Q: What does DFT-HSE06 give for chalcopyrite SnZnAs2 (ε_[001] = -2.4%, uniaxial)?
A: The lattice constant a is 5.932 Å, the lattice constant c is 11.51 Å, the density is 5.476 g/cm³, the mean distance to the nearest neighbour is 2.512 Å, the shortest distance from As to its first shell of neighbours is 2.479 Å and the longest distance from As to its first shell of neighbours is 2.611 Å.
In the lab, unstrained SnZnAs2 (I-42d) shows a = 5.851, c = 11.703 Å (experimental value quoted from earlier work). In the lab, unstrained SnZnAs2 (chalcopyrite, I-42d) shows a density of 5.53 g/cm³ (pycnometric).

Q: What does r2SCAN+rVV10 give for Ca2ICl3 in Cm?
A: The formation energy is -2.6 eV per atom.

Q: What does rev-vdW-DF2 give for Zr3Pt2NiGa3 in P-62m (remark: doubtful: it includes the strain energy of another functional's geometry)?
A: The formation energy is -0.9 eV per atom.

Task: estimate the DFT-PBEsol result for KLiSSe4 in I-4.
Answer: electron effective mass 1.85 electron masses

Q: What does DFT-PBEsol give for Er2SbO2 in I4/mmm?
A: The magnetic moment is 1.1 μB per atom.

Task: estimate the MACE-MPA-0 (machine-learned potential) result for Co6WTa in P4/mmm.
Answer: lowest optical phonon at the zone centre (negative if imaginary) 112.4 cm⁻¹

Task: estimate the MS2 result for Mo2W in P4/mmm.
Answer: density of states within about 0.2 eV of the Fermi level 0.506 states/eV per atom

Q: What does DFT-PBEsol give for GaAuTe2 in I-42d (+3.6% strain along [110], no Poisson relaxation) (remark: without LO-TO splitting)?
A: The highest zone-center phonon is 187 cm⁻¹.

Q: What does DFT-HSE06 give for PbSe2 in Pa-3 ((111) in-plane biaxial strain of +1.2%)?
A: The volume is 32 Å³ per atom.

Q: What does DFT (LDA) give for Te4O4SeS3 in Cm?
A: The electron effective mass is 0.27 electron masses.

Q: What does DFT-PBEsol give for BiTlMgCl6 in P312?
A: The hole mass (harmonic mean over directions) is 1.945 m_e, the shear modulus (Hill average) is 6.63 GPa, the Young's modulus (Hill average) is 17.76 GPa, the elastic constant C11 is 36.99 GPa and the elastic constant C12 is 22.24 GPa.

Task: estimate the EAM (force field) result for Al4Ag in R-3m (remark: without LO-TO splitting).
Answer: highest zone-center phonon 289 cm⁻¹

Task: estimate the DFT-r2SCAN result for MgBaAsH in P3m1.
Answer: formation energy -1.0 eV per atom

Task: estimate the DFT-HSE06 result for CdSb2 in Pna21.
Answer: theoretical band gap 1.2 eV

Task: estimate the DFT-PBEsol result for ZnSe in P3m1.
Answer: theoretical smallest direct gap 1.258 eV
When ZnSe (F-43m) is measured, the band gap is 2.6 eV (0 K).

Q: What does PET-OMat-S (machine-learned potential) give for half-Heusler RhTiSb in F-43m?
A: The longitudinal speed of sound in a polycrystal is 5.258 km/s, the transverse speed of sound in a polycrystal is 2.532 km/s and the elastic Debye temperature is 315.6 K.

Q: What does DFT-r2SCAN give for RuCr3 in Immm?
A: The theoretical band gap is 0.0 eV.
In the lab, RuCr3 (Cr3Si type, Pm-3n) shows a band gap of 0 eV (a metal, no gap).

Task: estimate the SCAN+rVV10 result for Al6GaAs5Sb2 in R3m.
Answer: electron effective mass 0.10 electron masses

Task: estimate the DFT-r2SCAN result for CuCo4Lu5 in P4/mmm.
Answer: magnetic moment 0.2 μB per atom

Task: estimate the SCAN+rVV10 result for AuPd3 in I4/mmm ((100) in-plane biaxial strain of -0.75%).
Answer: volume 15 Å³ per atom

Task: estimate the DFT-r2SCAN result for Pb2Hg4STe5 in P3m1.
Answer: volume 37 Å³ per atom

Task: estimate the DFT-HSE06 result for InYCO in P63mc.
Answer: theoretical band gap 2.0 eV

Q: What does DFT-PBEsol give for Sn3Ge3Se2S2Te2 in Cm?
A: The density is 5.874 g/cm³, the mean distance to the nearest neighbour is 2.729 Å, the lattice constant b is 4.097 Å, the lattice constant c is 8.268 Å, the mean distance from Se to its 3 nearest neighbours is 2.774 Å and the mean distance from S to its 3 nearest neighbours is 2.736 Å.

Task: estimate the PBEsol+DMFT result for ScNb3 in P63/mmc.
Answer: theoretical band gap 0.0 eV

Q: What does MS1 give for Ge2SSe3 in P-1 (remark: doubtful: it includes the strain energy of another functional's geometry)?
A: The formation energy is -0.1 eV per atom.

Q: What does PET-OMat-S (machine-learned potential) give for Cd4ZnS2Te3 in R3m?
A: The formation energy is -0.5 eV per atom.

Q: What does TASK give for PF5 in P63/mmc (1 GPa)?
A: The theoretical band gap is 10.7 eV.

Task: estimate the DFT-PBEsol result for NbW2 in Cmcm.
Answer: volume 16 Å³ per atom

Q: What does AFQMC give for SbTeI in P3m1?
A: The cohesive energy is 2.450 eV/atom.

Task: estimate the MS2 result for Zr2MoPd in Fm-3m.
Answer: density of states within about 0.2 eV of the Fermi level 0.447 states/eV per atom

Task: estimate the r2SCAN-L result for W5Ta2 in I4/mmm.
Answer: formation energy -0.1 eV per atom

Task: estimate the DFT-HSE06 result for Mo2W8NbTa in P-1.
Answer: formation energy -0.1 eV per atom